CsInTe2 in C2/c, #15, after r2SCAN+rVV10 structural relaxation
functional: CAM-B3LYP
calculated bandgap energy: 4.75 eV
observed: CsInTe2 (I4/mcm): band gap = 2.16 eV

MnAl2O4 spinel
functional: LAK
cell length a: 8.236 Å
observed: a = 8.271 Å (spinel)

tetragonal Mn2B
functional: revPBE+D3
atomic volume: 8.6 A^3/atom
observed: volume = 9.29 Å³/atom (diffraction)

Bi2ZnB2O7 in Pba2, #32
functional: revTPSS
cell length a: 10.856 Å
b: 10.989 Å
lattice constant c: 4.917 Å
observed: a = 10.823, b = 11.016, c = 4.884 Å (293 K, diffraction, on the paper's own axes)

P-phase NaNbO3 in Pbcm, on the r2SCAN structure
functional: DD-RSH-CAM with spin-orbit coupling
calculated bandgap energy: 4.89 eV
observed: band gap = 3.3 eV (perovskite)

Bi2I4O13 in P2_12_12_1, #19
functional: PBE
atomic volume: 16.8 A^3/atom
observed: volume = 15.62 Å³/atom (163 K, diffraction)

TlPbI3 in Cmcm
functional: HSE06
atomic volume: 43.0 A^3/atom
observed: volume = 40.81 Å³/atom (diffraction)

RuIn3 in P4_2/mnm, #136
functional: HSE06+D3
Debye temp.: 323 K
observed: Debye temperature = 258 K (single crystal, calorimetric, specific heat)

hcp Os
functional: r2SCANh
isotropic shear modulus: 297 GPa
aggregate Young's modulus: 731 GPa
Poisson's ratio of a randomly oriented polycrystal: 0.230
C11: 822 GPa
C12: 246 GPa
C13: 247 GPa
observed: shear modulus = 275.2 GPa (single crystal, Hill average of measured single-crystal constants), Young's modulus = 675.2 GPa (single crystal, Hill average of measured single-crystal constants), Poisson's ratio = 0.25 (hcp, 298 K, annealed), C11 = 749.5 GPa (single crystal, 300 K), C12 = 229.9 GPa (single crystal, 300 K), C13 = 217.8 GPa (single crystal, 300 K)

NbI5 in P-1, on the r2SCAN+rVV10 structure
functional: HSE06
calculated bandgap energy: 1.31 eV
observed: NbI5 (phase not stated): band gap = 1.0 eV

scheelite-type CaMoO4 in I41/a
functional: revPBE
bulk modulus K: 63 GPa
observed: bulk modulus = 81.92 GPa (293 K, adiabatic, Hill average from single-crystal elastic constants)

rutile CrO2 in P42/mnm
functional: vdW-DF-cx
spin magnetic moment μ_S on the chromium atom: 1.73 μ_B

WOF4 in P-1, #2
functional: PBE
remark: it relaxed far from the starting structure
atomic volume: 20.2 A^3/atom
observed: WOF4 (C2/m): volume = 14.86 Å³/atom (diffraction)

fluorite CdF2
functional: HSE06
frequency of the highest optical mode at Γ with LO–TO splitting: 383 cm⁻¹
ω_LO(Γ): 383 cm⁻¹
observed: zone-centre LO phonon = 380 cm⁻¹ (fluorite, 298 K)

Ba6BiB3S12 in P21/c
functional: BEEF-vdW
atomic volume: 26.8 A^3/atom
observed: volume = 25.68 Å³/atom (293 K, diffraction)

rock-salt AgBr
functional: PET-OMATPES (a learned potential that was trained on r2SCAN), at its own relaxed structure and not DFT's
E_f: -0.45 eV atom⁻¹
observed: formation enthalpy = -23.78 kcal/mol (298.15 K)

AuGa2 in Fm-3m
functional: revPBE
isotropic shear modulus: 16.8 GPa
aggregate Young's modulus: 46.1 GPa
Poisson's ratio of a randomly oriented polycrystal: 0.376
C11: 76.5 GPa
C12: 54.8 GPa
C13: 54.8 GPa

RbInS2 in C2/c, #15
functional: r2SCANh
calculated minimum direct energy gap: 3.31 eV

triclinic CuWO4
functional: r2SCAN+U
E_f: -1.74 eV atom⁻¹
observed: formation enthalpy = -1105 kJ/mol (298 K)

C15 ZrMo2
functional: rev-vdW-DF2
bulk modulus K: 197 GPa
observed: bulk modulus = 200.4 GPa (C15 Laves, polycrystal, sample with 5% Mo, corrected for porosity, ultrasonic pulse-echo)

BeAl2O4 in Pnma, on the r2SCAN structure
functional: HSE06
calculated minimum direct energy gap: 8.33 eV
observed: band gap = 9.0 eV (approximate value)

HfAu2 in I4/mmm, #139
functional: r2SCAN+D3
net spin moment: 0.06 μB per atom

perovskite BaZrS3
functional: optB86b-vdW
cell length a: 7.102 Å
b: 9.974 Å
lattice constant c: 6.981 Å
observed: a = 7.056, b = 9.962, c = 6.996 Å (distorted perovskite (GdFeO3 type), single crystal, 100 K, Pnma setting, single-crystal X-ray diffraction, on the paper's own axes)

CdCl2-type NiI2
functional: r2SCAN+rVV10
remark: in its own antiferromagnetic order
net spin moment: 0.00 μB per atom